Calculated properties

* FeVO4 [Cmmm]: r2SCAN lattice parameter along the a axis 6.263 Å, lattice parameter b 6.336 Å, unit-cell parameter c 2.807 Å, ρ 5.092 g/cm³, average nearest-neighbor distance 1.881 Å [experimental value: FeVO4 (P-1): density 3.6 g/cm³]
* C18H8N4O2 [P21/c]: r2SCAN+D3(BJ) (remark: doubtful: two programs disagree under rVV10) lattice parameter along the a axis 3.767 Å [experimental value: a = 3.893 Å (single crystal, 296 K, single-crystal X-ray diffraction, on the paper's own axes)]
* YRh2P2 [P4/nmm], uniaxial strain ε = +2% along [001]: r2SCAN lattice parameter along the a axis 4.069 Å, unit-cell parameter c 9.644 Å, ρ 7.418 g/cm³, average nearest-neighbor distance 2.504 Å, d_min(P–first shell) 2.319 Å, maximum first-shell bond length around phosphorus 2.444 Å
* Ta2Co2Al [P4/mbm], -1.5% biaxial strain in the (001) plane: r2SCAN lattice parameter along the a axis 6.720 Å, unit-cell parameter c 3.111 Å, ρ 11.98 g/cm³, average nearest-neighbor distance 2.484 Å, d_min(Co–first shell) 2.445 Å, maximum first-shell bond length around cobalt 2.639 Å
* Cd3Zn5Te8 [R3m]: r2SCAN lattice parameter along the a axis 4.431 Å, unit-cell parameter c 87.50 Å, ρ 5.642 g/cm³, average nearest-neighbor distance 2.687 Å, d_min(Te–first shell) 2.642 Å, maximum first-shell bond length around tellurium 2.823 Å
* LiCo2SbSe4 [I-42m], -1% biaxial strain in the (001) plane: r2SCAN lattice parameter along the a axis 5.407 Å, unit-cell parameter c 12.08 Å, ρ 5.290 g/cm³, average nearest-neighbor distance 2.360 Å, d_min(Sb–first shell) 2.711 Å, maximum first-shell bond length around antimony 2.711 Å
* C30H18 [C2/c], pressure: 2 GPa: HSE06+D3 lattice parameter along the a axis 21.44 Å, lattice parameter b 5.139 Å, unit-cell parameter c 16.05 Å, ρ 1.430 g/cm³, average nearest-neighbor distance 1.145 Å, d_min(H–first shell) 1.079 Å [experimental value: C30H18 (C2/c): a = 22.866, b = 5.357, c = 16.93 Å (296 K, X-ray diffraction, on the paper's own axes)]
* K2TaAlO6 [Fm-3m]: r2SCAN lattice parameter along the a axis 7.810 Å, ρ 5.328 g/cm³, average nearest-neighbor distance 2.092 Å, d_min(K–first shell) 2.761 Å, maximum first-shell bond length around potassium 2.761 Å